According to GGA-PBE, KSbN2O8 (R-3) has a mass density of 3.546 g/cm3, a ⟨dNN⟩ of 1.558 angstrom, a cell length a of 4.618 angstrom, a lattice constant c of 24.11 angstrom and a mean bond length between the N site and its 4 nearest neighbours of 1.411 angstrom.

According to PBE0, BaTi₂O₅ (barium dititanate) (C2) (under biaxial strain of -2.4% in the (100) plane) has a calculated band gap of 4.2 eV. In experiments on BaTi2O5 (C2), the optical gap is 3.4 eV (roughly, at an unstated temperature, from the optical absorption edge, on a single crystal).